{"compound": "Ta₂W₅", "space_group": "I4/mmm, #139", "method": "HSE06", "cell volume per atom [A^3/atom]": 16}
{"compound": "Mg₂CdZn₃O₆", "space_group": "P3m1, #156", "system": "biaxial ε∥ = +0.8%, (101̄0) plane", "method": "PBEsol", "remark": "doubtful", "ε(0)": 21}
{"compound": "V₃Fe₅", "space_group": "R32, #155", "method": "PBEsol", "remark": "doubtful", "formation energy from the elements [eV atom⁻¹]": -0.2}
{"compound": "tungsten digermanide", "space_group": "I4/mmm, #139", "system": "biaxial ε∥ = +2%, (001) plane", "method": "PBEsol", "frequency of the lowest Γ-point optical mode (negative values denote imaginary frequencies) [cm-1]": 152.9}
{"compound": "ordered Ta₀.₅Nb₀.₅P", "space_group": "Pmm2, #25", "system": "biaxial ε∥ = -1.5%, (010) plane", "method": "r2SCAN", "calculated band-gap energy [eV]": 0.0}
{"compound": "LiO", "space_group": "P42/mnm", "system": "-3% biaxial strain in the (001) plane, other dimensions held", "method": "RS-DDH", "calculated direct gap Eg,dir [eV]": 8.083, "experiment": "unstrained LiO (P63/mmc): optical gap = 3.0 eV (powder, 295 K, UV/Vis diffuse reflectance)"}
{"compound": "InBr₂Cl", "space_group": "P1, #1", "method": "rVV10", "formation energy from the elements [eV atom⁻¹]": -1.2}
{"compound": "Ta2RhRu", "space_group": "P4/mmm", "method": "PBEsol", "density of states within about 0.2 eV of the Fermi energy [states/eV per atom]": 1.025, "Hill-averaged shear modulus GH [GPa]": 68.99, "Hill Young's modulus EH [GPa]": 190.3, "second-order elastic constant C11 [GPa]": 353.8, "second-order elastic constant C12 [GPa]": 205.1, "second-order elastic constant C13 [GPa]": 212.9}
{"compound": "ZnV₂Ga₄", "space_group": "I4/mmm, #139", "method": "r2SCAN", "formation energy from the elements [eV atom⁻¹]": -0.1}
{"compound": "CsLiMgO2", "space_group": "C2/m", "method": "evGW0@r2SCAN", "calculated direct gap Eg,dir [eV]": 5.842}
{"compound": "Co2CuAl", "space_group": "Fmmm", "method": "OFR2", "density of states within about 0.4 eV of the Fermi energy [states/eV per atom]": 0.894, "spin polarization near EF [%]": -63.83, "largest single-site spin moment (m_max) [μ_B]": 1.261}
{"compound": "LaCuGa₂", "space_group": "R3̄m, #166", "method": "HSE06", "density of states within about 0.2 eV of the Fermi energy [states/eV per atom]": 0.377, "mean carrier speed at the Fermi energy [10⁵ m/s]": 6.738, "Hill-averaged shear modulus GH [GPa]": 46.72, "Hill Young's modulus EH [GPa]": 115.9, "second-order elastic constant C11 [GPa]": 151.1, "second-order elastic constant C12 [GPa]": 41.96}